Computed values

Crystal	Symmetry	Case	Functional	Remark	Calculated energy gap [eV]	observed
calcite (CaCO₃)	-	-	r²SCAN	-	5.80	-
columbite-(Mn) (Nb₂MnO₆)	-	-	r2SCANh	-	3.23	-
α-Li₃BO₃	-	-	r2SCAN0	-	8.53	-
euclase (BeAlSiO₅H)	-	-	MS2	-	6.06	-
Ba2TiGe2O8	Cmm2	-	r2SCAN0	-	6.79	-
CaC2	I4/mmm	-	HSE	-	2.66	-
T′-phase CuNd₂O₄	-	-	RPBE	4f levels left out	0.00	-
Ca10Ge16B6O51	Pba2	on the r2SCAN structure	TASK	-	4.80	-
cubic InAs	F4̄3m, cubic	on the r2SCAN+rVV10 structure	QSGW with the vertex	-	0.45	band gap = 0.36 eV (cubic, 300 K)
elpasolite InAgCs₂Cl₆	-	-	r2SCAN0	-	3.67	-
PbF2	Fm-3m	-	AM05	-	4.41	band gap = 5.84 eV (298 K, reflectance)
Cs2AgBiCl6 double perovskite	Fm-3m	on the r2SCAN+rVV10 structure	r2SCANh	-	2.76	band gap = 2.77 eV (elpasolite (double perovskite), powder, indirect)
Tl3AsSe3	R3m	on the r2SCAN+rVV10 structure	HSE	-	1.03	band gap = 1.3 eV
Lu2O3	Ia-3	-	HSEsol	-	5.28	band gap = 5.5 eV
InCdCsTe₃	C2/c, monoclinic	-	r2SCAN+D4	-	1.73	band gap = 1.78 eV (direct)
Sn₃HgCs₂S₈	P2₁2₁2₁, orthorhombic	-	HSE	-	2.92	band gap = 2.72 eV (orthorhombic)
VCsO₃	Pbcm, orthorhombic	on the r2SCAN structure	PBEsol with ACBN0's U's	-	3.73	optical gap = 3.4 eV (approximate absorption edge)
MoAg₂I₄O₁₄	C2/c, monoclinic	on the r2SCAN structure	r2SCANh	-	2.91	-
cubic BaZrO3	Pm-3m	on the r2SCAN structure	QSGW with the vertex	-	5.88	band gap = 5.3 eV (cubic perovskite)
monoclinic GeP	C2/m	-	r²SCAN	-	1.09	band gap = 0.9 eV
Cs2AgVS4	Fddd	-	HSE	-	2.46	-
orthorhombic GeS₂	Fdd2, orthorhombic	-	HSE	it relaxed far from the starting structure	3.57	GeS2 (amorphous): optical gap = 3.15 eV
orpiment (As₂S₃)	P2₁/c, monoclinic	on the r2SCAN+rVV10 structure	r2SCAN0	-	3.58	band gap = 2.5 eV (monoclinic)
B1 GdAs	-	-	r2SCAN+rVV10	-	0.00	-